At the r2SCAN level, Ru$_2$Rh$_2$Al$_3$Sn$_2$ (space group Cmmm) shows a density of 8.65 g/cm³, a cohesive energy of 5.19 eV/atom and a states at Fermi level of 0.358 per eV per atom. At the r2SCAN+rVV10 level, the W$_2$O$_2$Se$_5$(010) surface (space group C2/c) shows an ionization energy of 6.0 eV. According to PBE, the (112) surface of Ni2B (space group I4/mcm) (no spin) has a work function of 4.9 eV. According to r2SCAN, Zr$_3$Sn$_8$O$_{22}$ (space group P$\bar{1}$) has a volume of 12 Å³ per atom. At the r2SCAN+rVV10 level, the ThCr2Si2-type LuIr$_2$Si$_2$(001) surface (same facet, different termination) shows a work function of 3.0 eV. At the r2SCAN level, Dy$_2$NiSi$_2$ (space group Immm) shows a bulk modulus of 95 GPa. According to r2SCAN, Ba$_2$Pt$_2$BBr$_2$ (space group I4/mmm) has a volume of 26 Å³ per atom. At the HSE06 level, SrAcI5 (space group P2/m) shows a computed band gap of 3.2 eV. According to r2SCAN, ReRh (space group Pmma) has a formation energy of -0.2 eV per atom. At the r2SCAN level, PrRhGe$_3$ (space group I4mm) shows a volume of 20 Å³ per atom. At the BEEF-vdW, on RPBE's structures level, the (111) surface of MgIr2B2 (space group Fddd) shows an adsorption energy of O by BEEF-vdW of -1.29 eV. According to HSE06, rubidium trichlorostannate (space group Pnma) has a computed band gap of 4.0 eV. According to r2SCAN, YIn(PO4)2 (space group I-4m2) has an elongation of the equilibrium shape of 1.9, a flatness of the equilibrium shape of 1, a share of the equilibrium shape on its main form of face of 68 %, a mean surface energy of the equilibrium shape of 0.84 J/m², a formation energy of a 5 nm particle of -2.661 eV per atom and a sphericity of the equilibrium shape of 0.83. At the PBEsol level, Si: the Si(001) surface with 4 N and 2 H added, structure c7678a shows an energy from the start of -5.89 eV. At the r2SCAN level, EuGaGeH (space group P3m1) shows a largest atomic moment of 6.65 μB, a magnetisation of 1.13 T, a size of the spin polarisation at Fermi level of 33 % and a lead of parallel spins over the best other order of 5 meV per magnetic atom. At the r2SCAN level, BaYAuTe$_3$ (space group Cmcm) shows a volume of 32 Å³ per atom. According to r2SCAN+rVV10, PbHg(BO$_3$)$_2$ (space group R$\bar{3}$) has a hole mass in the heaviest direction of 2.42 mₑ, a holes' distance to the next band at their edge of 0.78 eV, an electrons' least distance to the next band, among the states near their edge of 3.32 eV and a holes' least distance to the next band, among the states near their edge of 0.48 eV. According to r2SCAN, Ba2RhIr3 (space group Pmna) has a largest atomic moment of 0.32 μB, a magnetisation of 0.11 T, a size of the spin polarisation at Fermi level of 22 % and a lead of parallel spins over the best other order of 6.3 meV per magnetic atom. According to r2SCAN, GaAs–AlAs mixed crystal with 47% AlAs and Be impurities at a density of 10^18.4 cm⁻³ (growth conditions: 750 °C, anion share 0.55) has a log10 of the holes per cm³ of 18.26, an acceptor level of 0.0379 eV and a supersaturation of -0.732 eV. According to r2SCAN, C2S (space group P2$_1$/c) has a volume of 12 Å³ per atom. As measured, Ca2SiO4 (P21/c) has a volume of 14.02 Å³/atom (298 K, diffraction). At the r2SCAN level, (Mg, In)-codoped GaN (10^17.8 and 10^20.5 cm⁻³, respectively) grown at 1380 °C with anion share 1 under a hydrogen partial pressure of 10^0 bar and post-annealed at 1100 °C (remark: hydrogen from H2 or its compound with the anion, whichever gives it the lower chemical potential) shows a Fermi level at 300 K of 0.180 eV and an acceptor level of 0.218 eV. At the r2SCAN+rVV10 level, CuZrTe2 (space group P-3m1) shows a density of 7.38 g/cm³, a cohesive energy of 4.39 eV/atom and a states at Fermi level of 0.49 per eV per atom. According to r2SCAN, Tm2SiO5 (space group C2/c) (remark: 4f levels left out) has a computed band gap of 5.4 eV. According to r2SCAN+rVV10, Ga$_2$TeS$_2$ (space group I4$_1$md) has a density of 4.33 g/cm³, an energy above competing phases of -18 meV/atom and a cohesive energy of 3.61 eV/atom. At the PBE level, CaPt (space group Pm$\bar{3}$m) shows a formation energy of -0.8 eV per atom. According to BEEF-vdW, Lu$_2$ScO$_3$Cl$_3$ (space group C2/m) has a volume of 19 Å³ per atom. According to r2SCAN+rVV10, BaLa$_2$O$_2$F$_4$ (space group P4/nmm) has a formation energy of -4.2 eV per atom. According to HSE06, ⅓ H + ⅓ I + ⅓ OH on Si(111) at −2% strain has an ionisation potential of 5.22 eV and an electron affinity of 4.32 eV. At the HSE06 defect and phase energies in mass-action equilibrium level, a crystal of GaSe with cadmium doping of 10^18.1 per cm³, thermally annealed at 575 °C following 900 °C growth at anion share 1 under hydrogen at 10^−2 bar shows a log10 of the solubility per cm³ of 17.39 and a supersaturation of 0.287 eV. At the PBEsol level, PuPd$_2$ (space group I4/mmm) shows a magnetic moment of 0.0 μB per atom. According to r2SCAN+rVV10, strontium iodate (space group Aea2) has a volume of 15 Å³ per atom. Experimentally, Sr(IO3)2 (P-1) has a volume of 16.06 Å³/atom (296 K, diffraction). According to PBEsol, LaAl$_6$ (space group Cmmm) has a volume of 20 Å³ per atom.